Ge2HfO8Si [C2/m]
functional: MACE-MPA-0 (machine-learned potential)
bulk modulus: 217 GPa

La2MoO6 [I-42m]
functional: G0W0+BSE
remark: doubtful
binding energy of the lowest zero-momentum exciton: 1.323 eV
BSE refractive index at 589 nm: 2.023

B19 VPt [Pmma], at 5 GPa
functional: r2SCAN
unit cell dimension a: 4.355 Å
unit-cell edge length b: 2.668 Å
cell length c: 4.748 Å
crystal density: 14.81 g/cm³
mean NN distance: 2.651 Å
minimum first-shell distance around V: 2.651 Å
experiment: VPt (Pmma): a = 4.42 Å (on the paper's own axes)

Hf3Ir4Si4 [Immm]
functional: PBEsol
atomic volume: 15.4 Å³/atom

TmCuGe [P63mc], +2.4% uniaxial strain along [11-20]
functional: PBEsol
magnetic moment: 0.51 μB/atom

Ti4IrAl5 [P4/mmm]
functional: LDA
calculated electronic band gap: 0.00 eV

V2PdAuNi8 [P-4m2]
functional: PBEsol
calculated electronic band gap: 0.00 eV

H2O6P2Zr [P-3m1]
functional: rev-vdW-DF2
Voigt–Reuss–Hill shear modulus: 25.49 GPa
E_Hill: 63.14 GPa
elastic stiffness c11: 174.9 GPa
elastic stiffness c12: 54.35 GPa
elastic stiffness c13: 16.76 GPa

CdS2Se3Zn4 [Imm2], -1% (100) biaxial strain
functional: PBEsol
atomic volume: 21.8 Å³/atom

BeCdSSe [R3m]
functional: v2-sregTM
calculated lowest direct band-gap energy E_dir: 1.308 eV

O12WY6 [R-3]
functional: r2SCAN
remark: doubtful
average electron effective mass: 6.10 m₀

Pt4S [P-421c]
functional: MS-PBEl
formation energy from the elements: 0.23 eV atom⁻¹

Ca3GaZn2 [P-3m1]
functional: PBEsol
calculated electronic band gap: 0.00 eV

BaCaMg4P4 [Cmmm]
functional: HSE06
atomic volume: 22.7 Å³/atom

AsCoCu [F-43m]
functional: PET-OMat-S (machine-learned potential)
formation energy from the elements: 0.07 eV atom⁻¹

C5Hf2Nb2W [R3m], at 3 GPa
functional: r2SCAN
change in cell volume: -0.983 %

LaNiO6Br [P312], on the lattice of LaNiO6I
functional: HISS
elastic stiffness c44: 47.60 GPa
largest single-site spin moment (m_max): 1.771 Bohr magnetons
Poisson's ratio from the Hill-averaged bulk and shear moduli: 0.285
longitudinal sound speed in the polycrystalline material: 5.911 km s⁻¹
transverse elastic wave velocity in the polycrystal: 3.242 km s⁻¹
Debye temperature derived from elastic moduli: 454.6 K

Ag2BaO3SeSi [Cmm2], -2% (100) biaxial strain
functional: HSE06
calculated lowest direct band-gap energy E_dir: 1.837 eV
hole conductivity effective mass (directional harmonic mean): 1.296 m₀
E_strain: 3.457 meV atom⁻¹
⟨σ_∥⟩ (tension positive): -1.553 GPa

Ni12Si7V2 [P-3]
functional: r2SCAN
atomic volume: 11.7 Å³/atom

Li2N2Ti [P-3m1]
functional: HSE06
calculated lowest direct band-gap energy E_dir: 2.610 eV

GaPt2S3 [Cm]
functional: MACE-MPA-0 (machine-learned potential)
formation energy from the elements: -0.37 eV atom⁻¹

Cu3Ag2Sn [Amm2], +2.4% uniaxial strain along [100]
functional: r2SCAN
maximum first-shell Cu–neighbour separation r_max: 2.975 Å
mean lateral strain ε_lat: -1.026 %

S2Ti [C2/m]
functional: rev-vdW-DF2
unit cell dimension a: 5.865 Å
unit-cell edge length b: 3.385 Å
cell length c: 11.73 Å
crystal density: 3.240 g/cm³
mean NN distance: 2.419 Å
conventional unit cell angle β: 99.73 degrees
experiment: S2Ti (P-3m1): density 3.22 g/cm³ (approximate)

FeLaPtScZn4 [Amm2]
functional: r²SCAN+rVV10
atomic volume: 18.0 Å³/atom